L21 NbFe2Al by GGA-PBEsol -> cell volume per atom 12.6 Å3/atom
CuGaO2 in Cmc21, -0.75% biaxial strain in the (001) plane by rev-vdW-DF2 -> cell volume per atom 12.1 Å3/atom; vs measured: unstrained CuGaO2 (R-3m): volume 11.32 Å³/atom (diffraction)
Zn3SSe2 in P-3m1 by PET-MAD-S 1.6 (machine-learned potential) -> cell volume per atom 17.9 Å3/atom
α-V2O5 in Pmmn by SevenNet-0 (machine-learned potential) (remark: doubtful: it relaxed to a cell whose proportions differ from the given one's by over 8%) -> cell volume per atom 14.5 Å3/atom; vs measured: volume 12.91 Å³/atom (diffraction)
Na2Mg3Te4 in P-43m by r²SCAN+rVV10 -> cell volume per atom 33.3 Å3/atom
In2GaAlO6 in R3, +0.5% biaxial strain in the (11-20) plane by GGA-PBEsol -> cell volume per atom 11.0 Å3/atom
Co8SiGe3 in P-6m2, hexagonal, at a pressure of 2.5 GPa by PET-OMAD-S (machine-learned potential) -> cell volume per atom 10.8 Å3/atom
KLiSe in P4/nmm, tetragonal, uniaxially strained by +0.8% along [100] by PET-OMat-S (machine-learned potential) -> cell volume per atom 25.0 Å3/atom; vs measured: unstrained KLiSe (P4/nmm): volume 24.62 Å³/atom (diffraction)